Hg2ZnSTe2 (I-4m2), (100) surface, 6.5 Å film / HSE06 / theoretical band gap: 1.45 eV
Cs2CuMnI6 (I4/mmm) / r2SCAN / magnetic moment: 0.40 μB per atom
Ga3P2As (Cc, no. 9), neutral As_{P} center (site 1 of 2), supercell size: 36 atoms, reference: pure elements / MACE-MPA-0 (machine-learned potential) / formation energy: 0.20 eV
YInBi2, (110)-oriented film, thickness ≈ 9 Å, Lu substituted for the outermost Y / MS0 / work function: 3.89 eV
Ca2MgAu (110) (P4/mmm, no. 123), 7.6 Å thin film / sX-LDA (remark: doubtful) / density of states within about 0.2 eV of the Fermi level: 0.768 states/eV per atom
Ca2PtO4 (Pbam, no. 55), neutral V_{O} center (next to 4 Ca and 1 Pt), supercell size: 28 atoms, reference: pure elements / LDA (remark: doubtful: it includes the strain energy of another functional's geometry) / formation energy: 4.28 eV
HfTi3C2N2 (R-3m), S substituting for N, 1 in 8 / r2SCAN / lattice constant a: 3.127 Å / lattice constant c: 30.48 Å / mean distance from the doped site to its 6 nearest neighbours: 2.360 Å / change in volume per atom: 3.383 %
Pd3AuSn2Sb6 (R-3, no. 148), Cd_{Pd} center, 1-in-6 replacement / HSE06 / substitution energy: 1.93 eV
HfAuIn (001) (Cmcm, no. 63), 5.1 Å thin film / PBEsol / surface energy: 1.46 J/m²
Ba2CuGe2O7 (P-421m), (100) surface, 12.7 Å film / HISS / ionization energy: 5.68 eV
U4Re7Si6 (Im-3m, no. 229), neutral V_{Si} center, supercell size: 34 atoms, reference: pure elements / PBEsol / formation energy: 3.98 eV
Hf3Zr3CN3 (P1), neutral Hf vacancy (site 3 of 3), 30-atom cell, from the pure elements / r2SCAN / formation energy: 3.02 eV
Nb5SiAs2 (I4/mcm, no. 140) / HSE06 / theoretical band gap: 0.00 eV
RbLi2F3 (I4/mmm), (100) surface, 5.8 Å film / WC / electron affinity: 1.07 eV
Ag5Cu (P4/mmm, no. 123) / PBEsol / density of states within about 0.4 eV of the Fermi level: 0.272 states/eV per atom
Ag12InSn3 (P4/mmm, no. 123), neutral V_{Sn} center (site 2 of 2), supercell size: 32 atoms, reference: pure elements / r2SCAN / formation energy: 0.51 eV
MnFeSn4 (I422), (100) surface, 9.7 Å film / PBEsol / surface energy: 1.20 J/m²
monazite-type BiPO4, Mo_{P} center, 1-in-4 replacement / HSE06 (remark: doubtful: the cell isn't fully relaxed) / theoretical widest gap near the Fermi level: 2.370 eV / theoretical gap between filled and empty levels: 2.370 eV / net spin moment of the cell: 1 μB / largest spin moment on one atom: 0.492 μB; vs measured: undoped BiPO4 (P21/c): band gap 3.87 eV (powder, diffuse reflectance)
ordered Ta1.5Nb0.5Mo (P4/mmm, no. 123) / PET-OMat-S (machine-learned potential) / lowest optical phonon at the zone centre (negative if imaginary): 60.98 cm⁻¹
Ag2TeS (Cmc21), (100) surface, 11.1 Å film / r2SCAN / mean distance to the nearest neighbour: 2.496 Å / distance between the film's outermost nuclei: 10.09 Å / shortest distance between two atoms: 2.417 Å
monoclinic Cu2SiS3, vanadium substituting for silicon, 1-in-6 replacement / revPBE0 / theoretical gap between filled and empty levels: 1.391 eV / net spin moment of the cell: 1 μB / largest spin moment on one atom: 1.395 μB
Tl2HgBr4 (C2/m, no. 12) / LDA / theoretical band gap: 1.82 eV
Pd2Cu7 (P-31m), (11-20) surface, 9.0 Å film / MEAM (force field) / surface energy: 1.41 J/m²
MgNb2Ir3 (110) (P4/mmm, no. 123), 4.1 Å thin film / PBEsol (remark: doubtful) / density of states within about 0.2 eV of the Fermi level: 0.724 states/eV per atom
Pt3AuZn4 (P4/mmm, no. 123), Fe_{Pt} center (site 2 of 2), 1-in-12 replacement / r2SCAN / density of states within about 0.4 eV of the Fermi level: 0.271 states/eV per atom / spin polarisation near the Fermi level: -12.72 % / net spin moment of the cell: 2.343 μB / largest spin moment on one atom: 2.727 μB
Ca2NbPt3Ge4 (C222), In substituting for Ge (site 3 of 3), 1 in 12 / r2SCAN / substitution energy: 1.23 eV
TlO4Br (Pnma, no. 62), Cd_{Tl} center, 1-in-4 replacement / LDA (remark: doubtful: it includes the strain energy of another functional's geometry) / substitution energy: 0.32 eV
Zr2SnS6 (P-3m1, no. 164), Te_{S} center (site 3 of 3), 1-in-24 replacement / OFR2 / theoretical widest gap near the Fermi level: 0.592 eV / theoretical gap between filled and empty levels: 0.592 eV
YSc4N5 (100) (I4/m, no. 87), 7.2 Å thin film / HSE06 / theoretical band gap: 1.70 eV
Ni5In3Sn2 (Cmcm, no. 63) / PET-OMat-S (machine-learned potential) (remark: without LO-TO splitting) / highest zone-center phonon: 229 cm⁻¹
TiSe (P-6m2, no. 187) / r2SCAN / density of states within about 0.2 eV of the Fermi level: 0.194 states/eV per atom / mean Fermi velocity: 2.344 10⁵ m/s
PtZn3 (I4/mmm), (100) surface, 5.7 Å film / r2SCAN / surface energy: 1.34 J/m²